Compound  Symmetry  System  Theory  Calculated min. direct gap [eV]  measured
tetragonal S4 Sn1 Ti1  I-4m2  under an applied pressure of 1.5 GPa  HSE06  1.317  -
monoclinic Ga4 Se7 Sn1  Pc  uniaxial strain ∥ [001]: +1%  GLLB-SC  2.850  unstrained Ga4 Se7 Sn1 (monoclinic, Pc): band gap = 2.55 eV (single crystal)
orthorhombic O5 Ta2  Pmm2  -3.6% strain along [010], no Poisson relaxation  PBE  2.785  unstrained O5 Ta2 (Amm2): band gap = 4.0 eV (powder, diffuse reflectance)
orthorhombic ordered Sn0.5Si0.5O2  Cmmm  -  LDA  2.307  -
orthorhombic ordered Ta1.5Nb0.5O5  Amm2  -  LDA  2.618  -
B5AlN6  P31m  -  r²SCAN  5.706  -
trigonal C6 Ge1 Si5  P3m1  uniaxial strain ∥ [11-20]: -3%  HSE06@PBE  3.976  -
YSc2InN4  R-3m  +1% biaxial strain in the (10-10) plane  PBEsol  1.445  -
monoclinic Ge1 N8 Si2 Sn3  Pm  biaxial ε∥ = +2.4%, (001) plane  PBE+D3(BJ)  1.324  -
ScTaO4  C2/c  -  r²SCAN  4.432  -
tetragonal Ba1 O6 Sr1 Zr2  P4/mmm  -  PBE0@PBE  6.101  -
rhombohedral Ba2 La1 O6 Sb1  R-3  -  GW (G0W0 from PBEsol)  5.954  -